Simulation summary

- rock-salt LiH: rev-vdW-DF2 longitudinal sound speed 10.6 km s⁻¹, shear wave velocity 7.23 km s⁻¹, θ_Debye 1168 K; vs experimental value: longitudinal speed of sound 10.15 km/s (polycrystal, 298 K, 7Li isotope, Voigt average of single-crystal constants, ultrasound), transverse speed of sound 6.7 km/s (polycrystal, 298 K, 7Li isotope, shock waves), Debye temperature 1190 K (calorimetric, 7Li isotope, low-temperature value)
- C-type Sc₂O₃: B3LYP C33 284 GPa, C44 91.9 GPa, C66 91.9 GPa
- millerite (NiS) [R3m]: BLYP net spin moment 0.0 μB/atom
- tetragonal Ca₁₂Al₁₄O₃₃ [I4̄]: DFT-r2SCAN formation enthalpy -3.3 eV per atom; vs experimental value: Ca12Al14O33 (mayenite, I-43d): formation enthalpy -19431 kJ/mol (298 K)
- pyrite-type PtAs₂: BLYP longitudinal sound speed 4.58 km s⁻¹, shear wave velocity 2.71 km s⁻¹, θ_Debye 328 K; vs experimental value: Debye temperature 325 K (approximate)
- Pb3Bi2S6 [Cmcm]: HSEsol formation enthalpy -0.5 eV per atom
- CsCl-type CsI [Pm3̄m]: DFT (LDA) (remark: of the electrons alone, at long wavelengths) refr. index 1.93, birefringence 0.000; vs experimental value: refractive index 1.84 (emission peak 420 nm)
- delta-YH2 [Fm-3m]: revPBE+D3 average volume per atom 11 Å³ per atom; vs experimental value: volume 11.71 Å³/atom (diffraction)
- Li2GeO3 [Cmc21]: HSE06+D3 K0 82 GPa
- triclinic NaCaB₅O₆(OH)₆·5H₂O [P1̄]: LAK formation enthalpy -1.7 eV per atom
- monoclinic Ga₄SnS₇ [Pc]: DFT-PBEsol lattice parameter a 7.239 Å, lattice parameter b 6.356 Å, c-axis lattice parameter 12.414 Å, angle between the a and c axes 106.67 °; vs experimental value: a = 7.269, b = 6.361, c = 12.408 Å (293 K, X-ray diffraction, on the paper's own axes)
- alpha-CsCl [Pm3̄m]: SCAN K0 22 GPa; vs experimental value: bulk modulus 17.3 GPa (CsCl structure, 300 K)
- monoclinic Bi₂Mo₂O₉ [P2₁/c]: revPBE+D3 (remark: D3 may have made this false) lattice parameter a 11.910 Å, lattice parameter b 10.850 Å, c-axis lattice parameter 16.875 Å, angle between the a and c axes 134.73 °
- rock-salt LaP: optB86b-vdW lattice parameter a 6.018 Å; vs experimental value: a = 6.013 Å (diffraction)
- orthorhombic Ca₁₀Ge₁₆B₆O₅₁ [Pba2]: r2SCAN0 theoretical Eg (direct) 6.40 eV
- half-Heusler LuPtBi [F-43m]: r2SCAN+D4 formation enthalpy -1.1 eV per atom
- monoclinic CuF2 [P21/c]: rev-vdW-DF2 spin magnetic moment of Cu 0.61 μB; vs experimental value: ordered moment 0.75 μB (monoclinic distorted rutile, for Cu, neutron powder diffraction)
- pyrophanite (MnTiO3) [R-3]: DFT-r2SCAN (remark: the highest of several in any direction; with HSE06's ε∞) longitudinal-optical (LO) phonon frequency at the Brillouin zone center 770 cm^-1
- tetragonal CeC₂: rev-vdW-DF2 net spin moment 0.0 μB/atom
- witherite (BaCO₃): r2SCAN+D3 theoretical Eg (direct) 5.01 eV
- Sr2(VO)3(SeO3)5 [Pnma]: r2SCAN+D3 lattice parameter a 16.612 Å, lattice parameter b 10.626 Å, c-axis lattice parameter 9.021 Å; vs experimental value: a = 16.921, b = 10.644, c = 9.059 Å (293 K, diffraction, on the paper's own axes)
- orthorhombic BeSiN2 [Pna21]: B3LYP theoretical Eg (direct) 7.35 eV
- cubic Fe₂GeO₄ [Fd3̄m]: DFT-HSE06 average volume per atom 11 Å³ per atom; vs experimental value: volume 10.63 Å³/atom (diffraction)
- hcp Tm [P63/mmc]: rVV10 C33 94.6 GPa, C44 29.8 GPa, C66 30.2 GPa; vs experimental value: C33 81.5 GPa (ultrasonic velocities at room temperature), C44 28.2 GPa (ultrasonic velocities at room temperature)